{"formula": "Ca2B2SiO7", "sg": "P-421m", "case": "+2% uniaxial deformation along [100]", "xc": "GW (G0W0 from PBEsol)", "calculated VBM–CBM gap [eV]": 8.19}
{"formula": "Cu8SF6", "sg": "R-3", "xc": "PET-MAD-S 1.6+D3(BJ) (machine-learned potential)", "remark": "doubtful: it relaxed to a cell whose proportions differ from the given one's by over 8%", "bulk modulus K [GPa]": 55}
{"formula": "Al3Ag3Co2", "sg": "P4/mmm", "xc": "PBEsol+DMFT", "largest long-lived d-shell local moment in the paramagnetic state [μ_B]": 0.388, "highest instantaneous on-site magnetic moment of the d electrons [μ_B]": 1.381, "quasiparticle mass renormalisation": 1.674}
{"formula": "Cu3Ag2Co2", "sg": "R3m", "case": "pressure: 9 GPa", "xc": "TM", "net spin moment [μB per atom]": 0.48}
{"formula": "Ga2Al6P6BiSb", "sg": "Cm", "case": "pressure: 1 GPa", "xc": "r2SCAN", "mean atomic volume [Å3/atom]": 22.4}
{"formula": "Zr3Fe2Cu", "sg": "Cmmm", "xc": "r2SCAN", "ΔHf [eV/atom]": -0.03}
{"formula": "Pt6Ag3Ni2Co", "sg": "Pm", "xc": "r2SCAN", "remark": "doubtful", "mean atomic volume [Å3/atom]": 14.9}
{"formula": "Pt6MnCr", "sg": "P4/mmm", "case": "(110) in-plane biaxial strain of +2%, no out-of-plane cell relaxation", "xc": "r2SCAN", "mean nearest-neighbour distance [Å]": 2.764, "minimum first-shell coordination distance d_min of Pt [Å]": 2.764, "maximum first-shell bond length around platinum [Å]": 2.819}
{"formula": "PbB2O4", "sg": "Cccm", "xc": "PBEsol", "calculated VBM–CBM gap [eV]": 2.50}
{"formula": "Al2ZnSiN4", "sg": "I-42m", "xc": "DD-r²SCANH", "calculated VBM–CBM gap [eV]": 5.29}
{"formula": "Bi2ZnNi9", "sg": "P4/mmm", "xc": "r2SCAN", "single-crystal elastic constant C13 [GPa]": 134.2, "single-crystal elastic constant C33 [GPa]": 215.0, "single-crystal elastic constant C44 [GPa]": 81.71, "largest on-site spin moment [μ_B]": 0.560, "Voigt-Reuss-Hill Poisson ratio ν_VRH": 0.321, "isotropic aggregate VP [km/s]": 4.806}
{"formula": "CuAgCr2", "sg": "P4/mmm", "xc": "HSE12", "remark": "doubtful: it relaxed to a cell whose proportions differ from the given one's by over 8%", "calculated VBM–CBM gap [eV]": 0.00}
{"formula": "CuCo", "sg": "Pmma", "xc": "LDA", "net spin moment [μB per atom]": 0.81}
{"formula": "ZrTb3As4", "sg": "Cmmm", "xc": "HSE06", "density of states within about 0.2 eV of the Fermi energy [states/eV per atom]": 0.218, "spin polarization near EF [%]": 2.81, "largest on-site spin moment [μ_B]": 6.042}
{"formula": "La2MgSiO6", "sg": "R-3", "case": "under biaxial strain of -2.4% in the (0001) plane", "xc": "r2SCAN", "mean atomic volume [Å3/atom]": 10.7}
{"formula": "Zn2Pb2SSe3", "sg": "P3m1", "xc": "r2SCAN", "harmonic average of the effective mass of holes over crystal directions [mₑ]": 0.504}
{"formula": "TiSi2-type Al2Ru", "lab value": "band gap 0.3 eV (polycrystal, 95% dense, Arrhenius fit of resistivity above 500 K)", "xc": "HSE06", "calculated VBM–CBM gap [eV]": 0.59}
{"formula": "ZrGe2", "sg": "I4/mmm", "lab value": "ZrGe2 (oC12 (ZrSi2), Cmcm): band gap 0 eV (a metal, no gap)", "xc": "OFR2", "calculated VBM–CBM gap [eV]": 0.00}
{"formula": "InTi3O", "sg": "Cmcm", "xc": "EV93", "density of states within about 0.2 eV of the Fermi energy [states/eV per atom]": 0.593}
{"formula": "KBrF2", "sg": "R-3m", "xc": "r2SCAN", "ΔHf [eV/atom]": -1.93}
{"formula": "TlGeTe3", "sg": "P-31m", "xc": "HSE06", "calculated VBM–CBM gap [eV]": 0.00}
{"formula": "SnNi3", "sg": "Fm-3m", "xc": "r2SCAN", "remark": "doubtful: the cell is unstable against strain in DFT", "single-crystal elastic constant C11 [GPa]": 174.0, "single-crystal elastic constant C12 [GPa]": 189.1, "single-crystal elastic constant C44 [GPa]": 108.8}
{"formula": "Hf3Si2N", "sg": "P-3m1", "xc": "PBEsol+D3(BJ)-ATM", "density of states within about 0.2 eV of the Fermi energy [states/eV per atom]": 0.418}
{"formula": "cubic BaSi2", "lab value": "BaSi2 (P-3m1): volume 25.20 Å³/atom (diffraction)", "xc": "PET-OMat-S (machine-learned potential)", "mean atomic volume [Å3/atom]": 25.9}
{"formula": "HgCd3Se3Te", "sg": "P3m1", "xc": "Stillinger-Weber (force field)", "mean atomic volume [Å3/atom]": 29.1}
{"formula": "PbGaKS4", "sg": "I-4", "xc": "r2SCAN", "volumetric mass density [g/cm^3]": 3.543, "mean nearest-neighbour distance [Å]": 2.438, "lattice parameter a [Å]": 6.870, "unit-cell parameter c [Å]": 8.823, "average distance from the Pb site to its 4 nearest neighbors [Å]": 2.513}
{"formula": "GaInAl4P4As2", "sg": "Cm", "case": "+4.5% uniaxial deformation along [001]", "xc": "PBEsol", "mean atomic volume [Å3/atom]": 22.5}
{"formula": "Ir6CrV", "sg": "P4/mmm", "xc": "r2SCAN", "mean atomic volume [Å3/atom]": 13.9}
{"formula": "AgPd2Cr", "sg": "P4/mmm", "case": "pressure: 16 GPa", "xc": "TASK", "net spin moment [μB per atom]": 0.96}
{"formula": "AgYSi", "sg": "P63/mmc", "xc": "PBEsol", "single-crystal elastic constant C33 [GPa]": 106.2, "single-crystal elastic constant C44 [GPa]": 55.39, "Voigt-Reuss-Hill Poisson ratio ν_VRH": 0.266, "isotropic aggregate VP [km/s]": 5.169, "vt (polycrystal) [km/s]": 2.918, "Debye characteristic temperature from elastic data [K]": 356.0}
{"formula": "Pt6Sr2Si", "sg": "C2/m", "case": "ε = +3% along [100], all other strain components zero", "xc": "r2SCAN", "calculated VBM–CBM gap [eV]": 0.00}
{"formula": "Ga2ZnW", "sg": "I-4m2", "xc": "r2SCAN", "ΔHf [eV/atom]": 0.03}